{"compound": "413 MAX phase Ti₄AlN₃", "method": "WC", "volume [Å^3/atom]": 11.2, "experiment": "volume 11.33 Å³/atom (diffraction)"}
{"compound": "ordered BaZr₀.₅Ti₀.₅S₃", "space_group": "P3̄m1, No. 164", "system": "(112̄0)-plane biaxial strain: -1.2%", "method": "DFT (PBEsol)", "εzz (z normal to the (112̄0) plane) [%]": 0.695}
{"compound": "Cu₂AuAl", "space_group": "F4̄3m, No. 216", "system": "in the unit cell of Cu₂AuSn", "method": "WC", "calculated E_gap [eV]": 0.00}
{"compound": "CdCr₂Se₄ spinel", "system": "under uniaxial strain of -2% in the [111] direction", "method": "CHGNet 0.3.0 (machine-learned potential)", "E_strain [meV atom⁻¹]": 1.395, "uniaxial stress (tension positive) [GPa]": -0.894}
{"compound": "Li4Mg2PbSn", "space_group": "R-3m", "system": "-1.5% uniaxial strain along [0001]", "method": "DFT (PBE)", "mean lateral strain ε_lat [%]": 0.058}
{"compound": "ordered Zn₀.₈₇₅Hg₀.₁₂₅Se₀.₇₅Te₀.₂₅", "space_group": "Amm2, No. 38", "method": "PET-OMAD-S (machine-learned potential)", "ΔHf [eV/atom]": -0.53}
{"compound": "NbSTe", "space_group": "P6̄m2, No. 187", "method": "rVV10", "theoretical density [g/cm^3]": 5.931, "mean nearest-neighbour distance [Å]": 2.681, "lattice parameter a [Å]": 3.503, "length of lattice vector c [Å]": 13.31, "mean bond length between the Nb site and its 6 nearest neighbours [Å]": 2.681}
{"compound": "ordered MgSn₀.₅Si₀.₅N₂", "space_group": "I4̄, No. 82", "system": "at p = 8 GPa", "method": "PBE0@PBE", "calculated min. direct gap [eV]": 4.655}
{"compound": "ordered Zr₀.₂₅Ti₀.₇₅Si", "space_group": "Pm, No. 6", "method": "DFT-LDA", "ΔHf [eV/atom]": -0.90}
{"compound": "ordered Hf₀.₅Zr₀.₂₅Ti₀.₂₅O₂", "space_group": "P4̄2m, No. 111", "system": "(001)-plane biaxial strain: -0.5%", "method": "DFT-LDA", "remark": "doubtful", "me* [m₀]": 1.91}
{"compound": "InCrO3", "space_group": "Pna21", "system": "spins alternating (010) planes", "method": "DFT (PBE)", "total magnetic moment per atom [μ_B/atom]": 0.00}
{"compound": "rutile WO2", "space_group": "P42/mnm", "method": "WC", "near-Fermi-level density of states (DOS, window half-width ≈ 0.2 eV) [states/eV per atom]": 0.298}
{"compound": "Sr₄V₂O₇", "space_group": "Cmce, No. 64", "method": "PBE+U", "lattice parameter a [Å]": 13.09, "unit cell dimension b [Å]": 5.576, "length of lattice vector c [Å]": 10.69}
{"compound": "InAuO", "space_group": "Cmme, No. 67", "method": "DFT (PBE)", "longest In bond length in the first coordination shell [Å]": 2.403}
{"compound": "Na₃Li₃CdBr₈", "space_group": "C2/m, No. 12", "system": "(100)-plane biaxial strain: -0.75%", "method": "PET-MAD-S 1.6 (machine-learned potential)", "volume [Å^3/atom]": 24.9}
{"compound": "FeCo₂Ni", "space_group": "Cmmm, No. 65", "system": "(001)-plane biaxial strain: -1.5%", "method": "DFT (PBE)", "volume [Å^3/atom]": 10.9}